Computed values

RuAlSb [Cmce]; HSE06 hybrid DFT; theoretical band-gap energy: 0.00 eV
AcCs<sub>2</sub>H<sub>6</sub>Na [Fm-3m]; DD-r2SCANH with spin-orbit coupling; theoretical band-gap energy: 4.35 eV
CuMgF6 [P-1]; HSE06 hybrid DFT; theoretical band-gap energy: 1.77 eV
LiZn4AuSi4F30 [P1]; r2SCAN+rVV10; theoretical band-gap energy: 2.05 eV
HfN<sub>6</sub>Re<sub>2</sub> [Pbcn]; HSE06 hybrid DFT; theoretical band-gap energy: 1.96 eV
Ga5Al3SiO14 [Cm]; DD-r2SCANH with spin-orbit coupling; theoretical band-gap energy: 6.51 eV
AgBa<sub>2</sub>HfLiO<sub>8</sub>Sc<sub>2</sub>Sr<sub>2</sub>Te<sub>2</sub> [I-4m2]; HSE06 hybrid DFT; theoretical band-gap energy: 2.96 eV
Bi<sub>2</sub>MoO<sub>6</sub> [Aea2]; HSE06 hybrid DFT; theoretical band-gap energy: 3.51 eV [experiment: Bi2MoO6 (Pca21): band gap 2.7 eV (direct, approximate)]
La<sub>4</sub>Mn<sub>3</sub>O<sub>12</sub> [P2<sub>1</sub>/c]; HSE06 hybrid DFT; theoretical band-gap energy: 3.53 eV
BeSiSb2 [I-42d]; HSE06 hybrid DFT; theoretical band-gap energy: 0.93 eV
CaGeLi<sub>2</sub>Mg<sub>2</sub>Te<sub>2</sub> [R-3m]; HSE06 hybrid DFT; theoretical band-gap energy: 1.23 eV
FHOSn [P2<sub>1</sub>2<sub>1</sub>2<sub>1</sub>]; r2SCAN+rVV10; theoretical band-gap energy: 2.90 eV
HfK<sub>2</sub>Te<sub>3</sub> [C2/m]; HSE06 hybrid DFT; theoretical band-gap energy: 1.99 eV
Cu<sub>2</sub>PaRbS<sub>4</sub> [C2/m]; an optimally tuned hybrid with spin-orbit coupling; theoretical band-gap energy: 2.01 eV
AgCl<sub>6</sub>Cs<sub>2</sub>La [Fm-3m]; DD-RSH-CAM with spin-orbit coupling; theoretical band-gap energy: 7.26 eV
Ga<sub>2</sub>HfSe<sub>3</sub>Te [P3m1]; HSE06 hybrid DFT; theoretical band-gap energy: 0.63 eV
MoO<sub>40</sub>Ta<sub>7</sub>TeV<sub>7</sub> [Cm]; r2SCANh; theoretical band-gap energy: 3.24 eV
In2Ge2O7 [Fd-3m]; r2SCAN+rVV10; theoretical band-gap energy: 2.07 eV [experiment: In2Ge2O7 (C2/m): band gap 4.43 eV]
sulvanite-type copper tantalum selenide; HSE06 hybrid DFT; theoretical band-gap energy: 2.43 eV [experiment: band gap 2.36 eV (powder, optical measurement)]
BaBeFLaO<sub>3</sub> [P-6m2]; HSE06 hybrid DFT; theoretical band-gap energy: 3.91 eV
RhAs11S12Br12 [P1]; HSE06+D3; theoretical band-gap energy: 2.24 eV
Hf3W4C7 [P63/mmc]; r2SCAN meta-GGA; theoretical band-gap energy: 0.00 eV
Be2C [Fm-3m]; r2SCAN+rVV10; theoretical band-gap energy: 1.50 eV
NaO<sub>8</sub>Sb<sub>3</sub> [P2<sub>1</sub>/c]; r2SCAN meta-GGA; theoretical band-gap energy: 1.68 eV
LiPSn [P6<sub>3</sub>mc]; HSE06 hybrid DFT; theoretical band-gap energy: 0.53 eV
Mg<sub>6</sub>NdY [P-43m]; BEEF-vdW (remark: 4f levels left out); theoretical band-gap energy: 0.00 eV
BrO<sub>12</sub>SbZn<sub>6</sub> [R-3]; r2SCAN+rVV10; theoretical band-gap energy: 0.77 eV
Al<sub>4</sub>Ba<sub>6</sub>Lu<sub>2</sub>O<sub>15</sub> [P2/c]; HSE06 hybrid DFT; theoretical band-gap energy: 5.46 eV
Cd<sub>7</sub>Cu<sub>4</sub>Na [P4/mbm]; DFT (PBEsol); theoretical band-gap energy: 0.00 eV
Bi<sub>2</sub>Ga<sub>3</sub>La<sub>3</sub>O<sub>12</sub> [Ia-3d]; r2SCAN meta-GGA; theoretical band-gap energy: 2.40 eV
eulytine (bismuth orthosilicate); G0W0 with spin-orbit coupling; theoretical band-gap energy: 5.55 eV [experiment: optical gap 4.35 eV (single crystal, transmission cut-off wavelength)]
F<sub>12</sub>InNa<sub>3</sub>Zn<sub>4</sub> [Pmc2<sub>1</sub>]; HSE06 hybrid DFT; theoretical band-gap energy: 3.44 eV